Calculated properties

orthorhombic CaNb3O6 (Immm, orthorhombic) | r2SCAN | largest atom-resolved magnetic moment 0.18 Bohr magnetons | net magnetization 0.00 T | magnetic energy difference ΔE = E_other − E_FM (lowest-energy other order) -9.4 meV per magnetic atom
orthorhombic Li5CoCl8 (Immm, orthorhombic) | r2SCAN+U | largest atom-resolved magnetic moment 2.97 Bohr magnetons | net magnetization 0.00 T | magnetic energy difference ΔE = E_other − E_FM (lowest-energy other order) -8 meV per magnetic atom
cubic MgNi3 (Pm-3m, cubic) | r2SCAN | largest atom-resolved magnetic moment 0.54 Bohr magnetons | net magnetization 0.35 T | Fermi-level spin polarization magnitude 69 % | magnetic energy difference ΔE = E_other − E_FM (lowest-energy other order) 53 meV per magnetic atom
orthorhombic LiNiF3 (Pnma, orthorhombic) | LDA | largest atom-resolved magnetic moment 1.49 Bohr magnetons | net magnetization 0.00 T | magnetic energy difference ΔE = E_other − E_FM (lowest-energy other order) -82 meV per magnetic atom
rhombohedral MnTiF6 (manganese hexafluorotitanate) (R-3, rhombohedral) | PBE | largest atom-resolved magnetic moment 4.16 Bohr magnetons | net magnetization 0.00 T | magnetic energy difference ΔE = E_other − E_FM (lowest-energy other order) -6 meV per magnetic atom
cubic NpAs (neptunium arsenide) (Pm-3m, cubic) | PBE | largest atom-resolved magnetic moment 3.62 Bohr magnetons | net magnetization 1.08 T | Fermi-level spin polarization magnitude 95 % | magnetic energy difference ΔE = E_other − E_FM (lowest-energy other order) 131 meV per magnetic atom; vs measured: NpAs (Fm-3m): ordered moment = 2.5 μB (for Np)
hexagonal GdTaB4 (P6/mmm, hexagonal) | r2SCAN | largest atom-resolved magnetic moment 6.99 Bohr magnetons | Fermi-level spin polarization magnitude 15 %
rhombohedral K4NaAs2 (R-3m, rhombohedral) | r2SCAN+rVV10 (remark: the magnetic order is undecided) | largest atom-resolved magnetic moment 0.26 Bohr magnetons | net magnetization 0.04 T | Fermi-level spin polarization magnitude 100 % | magnetic energy difference ΔE = E_other − E_FM (lowest-energy other order) 1 meV per magnetic atom
monoclinic BaCoS2 (P21/m, monoclinic) | r2SCAN+rVV10 | largest atom-resolved magnetic moment 2.22 Bohr magnetons | net magnetization 0.00 T | magnetic energy difference ΔE = E_other − E_FM (lowest-energy other order) -122 meV per magnetic atom; vs measured: BaCoS2 (P4/nmm): ordered moment = 3 μB (for Co, roughly, by neutron diffraction, on a powder)
tetragonal NaCrSe (P4/nmm, tetragonal) | r2SCAN | largest atom-resolved magnetic moment 3.74 Bohr magnetons | net magnetization 0.00 T | Fermi-level spin polarization magnitude 0.0 % | magnetic energy difference ΔE = E_other − E_FM (lowest-energy other order) -1036 meV per magnetic atom
triclinic MnWO5 (P-1, triclinic) | r2SCAN+U | largest atom-resolved magnetic moment 2.52 Bohr magnetons | net magnetization 0.00 T | magnetic energy difference ΔE = E_other − E_FM (lowest-energy other order) -9 meV per magnetic atom
hexagonal Nb2CrB6 (P6/mmm, hexagonal) | r2SCAN | largest atom-resolved magnetic moment 2.36 Bohr magnetons | net magnetization 0.35 T | Fermi-level spin polarization magnitude 1 % | magnetic energy difference ΔE = E_other − E_FM (lowest-energy other order) 10 meV per magnetic atom
tetragonal Cs3MnBr5 (I4/mcm, tetragonal) | PBE | largest atom-resolved magnetic moment 4.21 Bohr magnetons | net magnetization 0.00 T | magnetic energy difference ΔE = E_other − E_FM (lowest-energy other order) -1 meV per magnetic atom
orthorhombic rhenium dioxide | r2SCAN | largest atom-resolved magnetic moment 0.33 Bohr magnetons | net magnetization 0.00 T | magnetic energy difference ΔE = E_other − E_FM (lowest-energy other order) -25 meV per magnetic atom
Lu2MnSe4 (Fd-3m) | r2SCAN+rVV10 | largest atom-resolved magnetic moment 4.33 Bohr magnetons | net magnetization 0.00 T | magnetic energy difference ΔE = E_other − E_FM (lowest-energy other order) -5 meV per magnetic atom
tetragonal ZrMnNi2Sb2 (I-42d, tetragonal) | r2SCAN | largest atom-resolved magnetic moment 4.17 Bohr magnetons | net magnetization 0.00 T | magnetic energy difference ΔE = E_other − E_FM (lowest-energy other order) -22 meV per magnetic atom
monoclinic Mo3O3Cl11 (Cm, monoclinic) | r2SCAN+U+rVV10 (remark: the magnetic order is undecided) | largest atom-resolved magnetic moment 0.39 Bohr magnetons | net magnetization 0.03 T | magnetic energy difference ΔE = E_other − E_FM (lowest-energy other order) 0.0 meV per magnetic atom
rhombohedral Mg2AlCr3O8 (R-3m, rhombohedral) | r2SCAN | largest atom-resolved magnetic moment 2.41 Bohr magnetons | net magnetization 0.00 T | magnetic energy difference ΔE = E_other − E_FM (lowest-energy other order) -30 meV per magnetic atom
orthorhombic K3CrO4 (potassium hypochromate) (Fmm2, orthorhombic) | r2SCAN+U | largest atom-resolved magnetic moment 0.77 Bohr magnetons | net magnetization 0.00 T | magnetic energy difference ΔE = E_other − E_FM (lowest-energy other order) -1 meV per magnetic atom
monoclinic Mg2Mn2CrO8 (C2/m, monoclinic) | r2SCAN+U (remark: the magnetic order is undecided) | largest atom-resolved magnetic moment 2.69 Bohr magnetons | net magnetization 0.66 T | magnetic energy difference ΔE = E_other − E_FM (lowest-energy other order) 0.0 meV per magnetic atom
monoclinic Ni9O8F2 (C2/m, monoclinic) | r2SCAN+U | largest atom-resolved magnetic moment 1.68 Bohr magnetons | magnetic energy difference ΔE = E_other − E_FM (lowest-energy other order) -91 meV per magnetic atom
monoclinic CoMnF8 (C2/m, monoclinic) | r2SCAN+U | largest atom-resolved magnetic moment 2.37 Bohr magnetons | net magnetization 0.40 T
monoclinic FeAl2O3(AsO4) (Cm, monoclinic) | r2SCAN+U | largest atom-resolved magnetic moment 3.88 Bohr magnetons | net magnetization 0.00 T | magnetic energy difference ΔE = E_other − E_FM (lowest-energy other order) -10 meV per magnetic atom
perovskite KNiF3 (Pm-3m) | r2SCAN | largest atom-resolved magnetic moment 1.68 Bohr magnetons | net magnetization 0.00 T | magnetic energy difference ΔE = E_other − E_FM (lowest-energy other order) -113 meV per magnetic atom; vs measured: ordered moment = 1.9 μB (perovskite, for Ni, neutron diffraction)